Calculated properties

rhombohedral K2Na2HgAs2 (space group No. 166), (0001) slab, thickness t = 9.4 Å by DFT (LDA) → electron affinity χ 1.66 eV
NbNi3, (0001)-oriented film, thickness ~13 Å, Ta replacing the outermost Nb atoms by DFT-r2SCAN → work function 5.03 eV
FePt4Pd4 (space group I4/mmm), (110) surface, 11.6 Å film by DFT-r2SCAN → work function 5.11 eV
tetragonal LiCd2GaSe4 (space group No. 82), Na-on-Li substitution, 1 out of 4 by optB88-vdW → calculated width of the largest electronic gap close to EF 1.108 eV, calculated energy gap between occupied and unoccupied states 1.108 eV
trigonal Pt2AuZn7 (space group No. 156), Ni-on-Pt substitution (8-fold site), 1 out of 6 by DFT-r2SCAN → ΔE_sub 1.52 eV
Sr4GaBi (space group C2/c) by PET-MAD-S 1.6 (machine-learned potential) → average volume per atom 40.6 A^3/atom
VAu8 (space group I4/mmm), (001) surface, 8.0 Å film by DFT-PBEsol (remark: not the ground state) → magnetic moment 0.34 μ_B/atom
tetragonal Y2Rh2Au (space group No. 127), (100) slab, thickness t = 3.6 Å by DFT-PBEsol (remark: doubtful) → density of states N(E) averaged over approximately EF ± 0.2 eV 0.625 states/eV per atom
double perovskite strontium yttrium tantalate, (010) slab, thickness t = 8.8 Å by DFT (LDA) (remark: doubtful: it includes the strain energy of another functional's geometry) → surface energy per unit area 1.48 J/m²
tetragonal Ru2AuAl3 (space group No. 123), (110) slab, thickness t = 10.9 Å by DFT-HSE06 → calculated band gap 0.00 eV
orthorhombic PdMnNi3 (space group No. 44) by DFT-r2SCAN → average volume per atom 12.2 A^3/atom
tetragonal Sn3Sb2As (space group No. 139), (100) slab, thickness t = 8.5 Å by HSE12 → work function 4.98 eV
MnCrPt6 (space group P4/mmm) by HSE12s → calculated band gap 0.00 eV
tetragonal CaRuAsF (space group No. 129), (100) slab, thickness t = 12.1 Å by AM05 → density of states N(E) averaged over approximately EF ± 0.2 eV 0.324 states/eV per atom
tetragonal Ti2Co3Al (space group No. 123), neutral Co vacancy (next to 4 Al and 4 Ti), supercell of 24 atoms by DFT-r2SCAN → mean radial displacement of the defect's first coordination shell (positive outward) -0.032 Å, largest displacement of a host atom 0.097 Å
tetragonal BeCN2 (space group No. 119), (100) slab, thickness t = 14.8 Å by DFT-HSE06 → average distance from each atom to its closest neighbor 1.336 Å, film thickness (nucleus to nucleus) 13.80 Å, shortest interatomic distance d_min 1.171 Å
hexagonal lithium borocarbide (space group No. 194), (11-20) slab, thickness t = 5.5 Å by DFT-r2SCAN → average distance from each atom to its closest neighbor 1.701 Å, film thickness (nucleus to nucleus) 4.903 Å, shortest interatomic distance d_min 1.399 Å
rhombohedral PuB2C (space group No. 166) by SOGGA → average volume per atom 10.7 A^3/atom
monoclinic NaLi2LaBi2 (space group No. 12), Ca-on-Na substitution, 1 out of 4 by DFT-HSE06 → calculated width of the largest electronic gap close to EF 0.272 eV, calculated energy gap between occupied and unoccupied states 0.000 eV
orthorhombic BaGdAuSe3 (space group No. 63) by DFT-PBEsol → a-axis length 4.201 Å, b 13.99 Å, c lattice constant 10.61 Å; vs measured: a = 4.212, b = 14.036, c = 10.657 Å (diffraction, on the paper's own axes)
orthorhombic HfZr2O (space group No. 52) by DFT-r2SCAN → density of states N(E) averaged over approximately EF ± 0.4 eV 0.495 states/eV per atom
trigonal ordered CsRbK0.5Na0.5As (space group No. 156) by DFT-r2SCAN → alloy formation enthalpy from the P-6m2 parent compounds Rb4KNaAs2 and Cs4KNaAs2 6.590 meV per atom
LiNbO2 (space group P63/mmc), Na substituting for Li, 1 in 8 by DFT-r2SCAN → ΔE_sub 0.89 eV
monoclinic Al12Co2Ni (space group No. 12) by DFT-r2SCAN → average volume per atom 14.7 A^3/atom
tetragonal SrMgIrGe2 (space group No. 119), neutral Ge self-interstitial, 25 atoms per supercell, pure elements as reference by DFT-PBEsol (remark: doubtful: the cell, or its vacuum, may be too small for this result) → defect formation enthalpy ΔHf 1.51 eV
AlB2-type magnesium diboride by LDA+SOC → density of states N(E) averaged over approximately EF ± 0.4 eV 0.226 states/eV per atom
rhombohedral CdSnAsSb (space group No. 160), (11-20) slab, thickness t = 6.7 Å by DFT-HSE06 (remark: doubtful: it includes the strain energy of another functional's geometry) → surface energy per unit area 0.48 J/m²
EuGe2-type barium disilicide, Ta-on-Ba substitution, 1 out of 9 by r2SCAN+SOC → ΔE_sub 3.19 eV
hexagonal Ni2Cu7 (space group No. 189), Pd-on-Cu substitution (13-fold site), 4.76% Pd doping by optB88-vdW → density of states N(E) averaged over approximately EF ± 0.4 eV 0.683 states/eV per atom
orthorhombic ordered W0.25Mo0.75SeTe (space group No. 25) by r2SCAN+rVV10 → calculated width of the largest electronic gap close to EF 0.877 eV, calculated energy gap between occupied and unoccupied states 0.877 eV
monoclinic Rb2Li2PbO4 (space group No. 12), (010) slab, thickness t = 3.4 Å by DFT-HSE06 → calculated band gap 2.93 eV
rhombohedral Gd7O12 (space group No. 148) by r2SCAN50 (remark: doubtful) → calculated energy gap between occupied and unoccupied states 4.209 eV